{"formula": "La2NiO4", "sg": "P42/ncm, no. 138", "xc": "r²SCAN", "maximum local magnetic moment [μ_B]": 1.52, "saturation magnetization [T]": 0.00, "min(E_non-FM) − EFM [meV per magnetic atom]": -185, "experiment": "ordered moment = 1.7 μB (for Ni, roughly)"}
{"formula": "Sr2Nb2SiO7", "sg": "Pmc21, no. 26", "xc": "r²SCAN", "average volume per atom [Å³/atom]": 14}
{"formula": "CaAlSnN3", "sg": "R3m, no. 160", "xc": "HSE", "average volume per atom [Å³/atom]": 12}
{"formula": "HgZnSeS", "sg": "R3m", "case": "interstitial Ag", "xc": "r2SCAN+rVV10", "effective volume of one added silver atom [Å3]": 19.0, "change in total magnetic moment of the cell on adding one Ag atom [μ_B]": 0.00}
{"formula": "CaYMnNbO6", "sg": "Pc, no. 7", "xc": "r²SCAN", "formation energy per atom [eV/atom]": -3.1}
{"formula": "Ge3I4Br2", "sg": "C2/m, no. 12", "xc": "r2SCAN+D4", "average volume per atom [Å³/atom]": 35}
{"formula": "SrCd2As2", "sg": "P63/mmc, no. 194", "xc": "HSE06 with spin-orbit coupling", "calculated electronic band gap [eV]": 0.4}
{"formula": "Ag3B5O9", "sg": "P212121, no. 19", "xc": "r²SCAN", "ρ_calc [g/cm³]": 4.96, "decomposition energy (negative if stable) [meV per atom]": -3, "cohesive energy [eV/atom]": 5.79}
{"formula": "Rb7Mo3O13", "sg": "P-1, no. 2", "xc": "r2SCAN+U", "modulus of elasticity in shear [GPa]": 11, "Young's modulus [GPa]": 28}
{"formula": "AgBeAuO4", "sg": "P4/nmm, no. 129", "xc": "r2SCAN+rVV10", "formation energy per atom [eV/atom]": -0.9}
{"formula": "orthorhombic antiperovskite Ca3PN", "xc": "r²SCAN", "average volume per atom [Å³/atom]": 21, "experiment": "Ca3PN (Pm-3m): volume = 21.16 Å³/atom (diffraction)"}
{"formula": "TiCoSi", "sg": "Pnma, no. 62", "xc": "r²SCAN", "average volume per atom [Å³/atom]": 13}
{"formula": "Bi2O3", "sg": "P42/n", "xc": "r²SCAN", "average volume per atom [Å³/atom]": 17, "experiment": "Bi2O3 (P-421c): volume = 16.91 Å³/atom (diffraction)"}
{"formula": "LiCuMgSiO4", "sg": "C2221", "xc": "HSE", "average volume per atom [Å³/atom]": 11}
{"formula": "La2Nb3Si4", "sg": "Pnma, no. 62", "xc": "r²SCAN", "modulus of elasticity in shear [GPa]": 75, "Young's modulus [GPa]": 187}
{"formula": "Li3TlF6", "sg": "P21/c, no. 14", "xc": "r²SCAN", "ε_elec from r2SCAN": 2.40}